DFT results

Ba₄InGa₅Si₂ (Imm2); optB88-vdW; calculated band gap Eg: 0.00 eV
Ti₃Ga (Pm-3n); PET-OMAD-S (machine-learned potential); longitudinal wave speed cL in a polycrystal: 5.654 km/s; polycrystalline shear wave velocity: 3.031 km/s; elastic-constant Debye temperature TD: 403.4 K [measured: Ti3Ga (P63/mmc): Debye temperature = 430 K (polycrystal, calorimetric, specific heat)]